DFT results

* CsRbCaH4 [I4mm], +3% shear strain between [100] and [001]: r2SCAN theoretical minimum direct band gap 3.558 eV
* alpha-lead dioxide [Pbcn]: LDA cell volume per atom 13.3 A^3/atom [experimental value: volume 13.49 Å³/atom (diffraction)]
* tetragonal Cu2SiO4 [I-42d], +1.6% (001) biaxial strain, out-of-plane dimension fixed: HSE06 net spin moment 0.29 μB per atom
* rhombohedral cesium potassium zinc arsenide Cs2K2ZnAs2 [R-3m]: DD-r²SCANH theoretical bandgap energy 1.95 eV